Simulation summary

orthorhombic TaW2Mo2 (space group Fmm2, orthorhombic), (010) surface, 9.1 Å slab; GGA-PBE; calculated VBM–CBM gap 0.00 eV
corundum-type In2S3, (0001) surface, 8.9 Å slab; GGA-PBEsol; calculated VBM–CBM gap 1.70 eV [measured: bulk In2S3 (beta, tetragonal, I41/amd): band gap 2.0 eV (single crystal, optical absorption)]
ZrSiC2 (space group R3m), (11-20) surface, 8.2 Å film; HSE; calculated VBM–CBM gap 1.42 eV
zinc-blende ZnS (space group F-43m), (110) surface, 11.4 Å film; HSE; calculated VBM–CBM gap 3.64 eV [measured: bulk ZnS (zinc blende, F-43m): band gap 3.7 eV]
triclinic SnSeS (space group P1, triclinic), two-dimensional crystal, 2 monolayers; HSE06@PBE; calculated VBM–CBM gap 1.72 eV [measured: SnSeS (alloy, P-3m1): band gap 1.59 eV (nanostructure, diffuse reflectance)]
Fe4Co, (100) film, about 11 Å thick ({211} on the underlying cubic axes); GGA-PBEsol; calculated VBM–CBM gap 0.00 eV
cristobalite-type GeO2 (space group P41212, tetragonal), (001) surface, 10.8 Å slab; vdW-DF; calculated VBM–CBM gap 2.31 eV [measured: bulk GeO2 (rutile, P42/mnm): band gap 4.68 eV]
monoclinic Au2MgZnPt8 (space group Cm, monoclinic); DFT-LDA; calculated VBM–CBM gap 0.00 eV
NaLiS2 (space group C2/m), (010) surface, 4.6 Å film; GGA-PBE; calculated VBM–CBM gap 1.90 eV
monoclinic LiMg2Sn (space group Cm, monoclinic), (010) surface, 6.7 Å slab; GGA-PBEsol; calculated VBM–CBM gap 0.00 eV
monoclinic GeAs (space group C2/m); HSE06@PBE; calculated VBM–CBM gap 0.75 eV [measured: band gap 0.8 eV (monoclinic layered, single crystal, 77 K, scanning tunnelling spectroscopy)]
orthorhombic Ag5Cl3IBr (space group Imm2, orthorhombic); GGA-PBEsol; calculated VBM–CBM gap 0.53 eV
rocksalt PbSe (space group Fm-3m, cubic), (110) surface, 4.4 Å slab; GGA-PBEsol; calculated VBM–CBM gap 1.53 eV [measured: bulk PbSe (Fm-3m): band gap 0.27 eV (approximate)]
Hf2SeSTe2, two-dimensional crystal; LAK (remark: doubtful: so small a gap may close between the k-points); calculated VBM–CBM gap 0.10 eV
cubic Mg3P2 (space group Pn-3m, cubic), (111) surface, 3.5 Å slab; revPBE+D3; calculated VBM–CBM gap 1.32 eV [measured: bulk Mg3P2 (Ia-3): band gap 1.6 eV (approximate value)]
rhombohedral Ta2Mo2O11 (space group R-3m, rhombohedral), two-dimensional crystal, 2 monolayers; HSE06@PBE; calculated VBM–CBM gap 4.41 eV